First-principles data

cubic Rh<sub>8</sub>Hg<sub>3</sub>Zn<sub>3</sub>Sn<sub>2</sub> intermetallic (space group Pm-3m, cubic) was studied in r2SCAN, where its total magnetic moment per atom equals 0.00 Bohr magnetons per atom.
Within r2SCAN+U, Na2Cd2O3 (space group I41md) is found to have an atomic volume of 15.3 Å³ per atom.
Cu2SnS4 (space group R-3m) was studied in r2SCAN, where its formation energy equals -0.37 eV/atom.
orthorhombic DyNi₂B₆ (space group Immm) (no spin) was studied in PBE, where its formation energy equals -0.37 eV/atom.
Within an optimally tuned hybrid (PBE-based, with a spin-orbit correction), rhombohedral CaHgO<sub>2</sub> (calcium mercury oxide) (space group R-3m, rhombohedral) is found to have a calculated E<sub>g</sub>^dir − E<sub>g</sub> (optimally tuned hybrid) of 0.45 eV.
cubic VMnCo<sub>2</sub> intermetallic (space group Fm-3m, cubic) was studied in r2SCAN, where its maximum local magnetic moment equals 3.36 Bohr magnetons, its saturation magnetisation μ_0M_s equals 1.45 T, its absolute spin polarisation at the Fermi level equals 74 % and its E(lowest non-FM order) − E(FM) equals 110 meV per magnetic atom.
Within PET-MAD corrected by r2SCAN, by classical dynamics at 300 K, monoclinic B<sub>2</sub>O<sub>3</sub> (space group P2, monoclinic) (temperature: 1200) is found to have a coefficient of linear thermal expansion (CLTE) at room temperature from MD simulations using a DFT-corrected machine-learning potential of 13.0 10⁻⁶/K.
hexagonal BaAlC<sub>3</sub> (barium aluminum carbide) (space group P6/mmm, hexagonal) was studied in r2SCAN+rVV10, where its density equals 3.89 g/cm3, its ΔE vs. competing phases equals 9 meV per atom, its cohesive energy (E<sub>coh</sub>) equals 6.02 eV/atom and its D(E<sub>F</sub>) equals 0.36 per eV per atom.
tetragonal KLiMnTe<sub>2</sub> (potassium lithium manganese telluride) (space group I-4m2, tetragonal) was studied in r2SCAN+rVV10, where its formation energy equals -1.03 eV/atom.
tetragonal Na<sub>3</sub>VO<sub>4</sub> (sodium vanadium oxide) (space group I-42m, tetragonal) was studied in r2SCAN, where its atomic volume equals 14.7 Å³ per atom.
Within an optimally tuned hybrid (PBE-based), monoclinic K<sub>2</sub>Ti<sub>2</sub>O<sub>5</sub> (potassium titanium oxide) (space group C2/m, monoclinic) is found to have a calculated E<sub>g</sub>^dir − E<sub>g</sub> (optimally tuned hybrid) of 0.02 eV, an optimally tuned short-range exact-exchange fraction of 24.8 % and a WF spread Ω for the orbital used to tune the hybrid of 1.12 Å².
monoclinic NiTiO<sub>3</sub> (nickel titanium oxide) (space group C2, monoclinic) was studied in r2SCAN+U, where its density equals 4.74 g/cm3. In the lab, NiTiO3 (hexagonal, R-3) shows a density of 5 g/cm³ (298 K).
Within a learned potential, on a structure that the potential relaxed and DFT didn't, Li2CoGe3 (space group P63/mmc) is found to have a volume of the MLFF-optimized structure without DFT optimization of 15.13 Å³ per atom, a MLIP formation energy (MLIP-relaxed structure, no DFT relaxation) of -0.199 eV/atom and a MLP-predicted formation energy with respect to competing phases for a structure relaxed by the MLP only, without DFT of 75 meV per atom.
Li2ZrBr4Cl2 (space group Fddd) was studied in r2SCAN, where its formation energy equals -1.82 eV/atom.
LiCuFe2Se4 (space group Fmm2) was studied in r2SCAN, where its largest altermagnetic band splitting equals 0.27 eV, its mean altermagnetic spin-splitting energy ⟨ΔE⟩ equals 0.073 eV and its energy by which the lowest altermagnetic ordering is favored over its best non-AM competitor equals 6.8 meV per magnetic atom.
tetragonal K<sub>2</sub>MgFeF<sub>6</sub> (potassium magnesium iron fluoride) (space group P4/mmm, tetragonal) was studied in r2SCAN+U, where its atomic volume equals 13.3 Å³ per atom.
tetragonal MnFePd<sub>2</sub> intermetallic (space group P4/mmm, tetragonal) was studied in r2SCAN, where its total magnetic moment per atom equals 0.00 Bohr magnetons per atom.
LuOBr (space group P4/nmm) was studied in HSE06+D3, where its calculated smallest direct band-gap energy E<sub>g</sub>,dir equals 5.42 eV, its density equals 7.97 g/cm3 and its ΔE vs. competing phases equals -70 meV per atom.
Within r2SCAN+rVV10, tetragonal KSrMgF<sub>5</sub> (potassium strontium magnesium fluoride) (space group P4/nmm, tetragonal) is found to have a density of 3.75 g/cm3, a ΔE vs. competing phases of 64 meV per atom and a cohesive energy (E<sub>coh</sub>) of 4.95 eV/atom.
Within r2SCAN, Sc3CoC4 (space group Immm) is found to have a density of 4.55 g/cm3, a ΔE vs. competing phases of -50 meV per atom and a cohesive energy (E<sub>coh</sub>) of 6.44 eV/atom.
trigonal VPO<sub>3</sub> (space group P-31c, trigonal) was studied in r2SCAN+U, where its atomic volume equals 11.4 Å³ per atom.
Within PBE force theorem, cubic LaMnNi<sub>4</sub> intermetallic (space group F-43m, cubic) (transition: Curie) is found to have a Curie-Weiss temperature Θ<sub>CW</sub> from force-theorem exchange parameters of 299 K, a spin-wave bandwidth (magnetic force theorem) of 33 meV and a D<sub>sw</sub> (magnetic force theorem) of 168 meV Å².
Within r2SCAN, rhombohedral NiTe<sub>2</sub> (nickel telluride) (space group R-3m, rhombohedral) is found to have an occupied Ni d-state mismatch relative to copper of 0.37 eV.
Within a Pourbaix diagram (r2SCAN, with tabulated energies of ions and oxides), HgCdO2 (space group C2/m) is found to have a peak proportion of atoms other than oxygen and hydrogen passing into solution or the gas phase in the −0.7 to 0.7 V window at pH 1 of 100 %, a Pilling–Bedworth ratio for the O-containing solids formed at the material's least stable point from −0.7 to 0.7 V at pH 1 of 0.0 and a max. ΔG<sub>pbx</sub> (pH 1, −0.7 to 0.7 V) of 1.16 eV/atom.
beta-SO3 (space group P21/c) was studied in r2SCAN+rVV10, where its bulk modulus B<sub>0</sub> equals 13 GPa.
tetragonal Co<sub>5</sub>B<sub>2</sub>P (space group I4/mcm, tetragonal) was studied in r2SCAN, where its maximum local magnetic moment equals 1.30 Bohr magnetons, its saturation magnetisation μ_0M_s equals 0.92 T, its absolute spin polarisation at the Fermi level equals 26 % and its E(lowest non-FM order) − E(FM) equals 6 meV per magnetic atom.
zircon-type LuCrO<sub>4</sub> was studied in r2SCAN+U, where its density equals 6.39 g/cm3.
triclinic Cs<sub>3</sub>CoO<sub>3</sub>I (space group P-1, triclinic) was studied in r2SCAN+U+rVV10, where its total magnetic moment per atom equals 0.00 Bohr magnetons per atom.
Within PBE, MnFe2S4 (space group I-4) is found to have a maximum local magnetic moment of 3.79 Bohr magnetons, a saturation magnetisation μ_0M_s of 0.40 T and an absolute spin polarisation at the Fermi level of 16 %.
cubic Li<sub>2</sub>BaPbF<sub>6</sub> (lithium barium lead fluoride) (space group Fm-3m, cubic) was studied in HSE06 with spin-orbit coupling, where its calculated band-gap energy equals 5.80 eV.
cubic TlAcSe<sub>2</sub> (thallium actinium selenide) (space group Fm-3m, cubic) was studied in r2SCAN+rVV10, where its density equals 8.88 g/cm3, its ΔE vs. competing phases equals 97 meV per atom and its cohesive energy (E<sub>coh</sub>) equals 4.47 eV/atom.
Within r2SCAN+rVV10, monoclinic AcBe<sub>2</sub>F<sub>7</sub> (actinium beryllium fluoride) (space group Cm, monoclinic) is found to have a density of 5.44 g/cm3, a ΔE vs. competing phases of 52 meV per atom and a cohesive energy (E<sub>coh</sub>) of 5.70 eV/atom.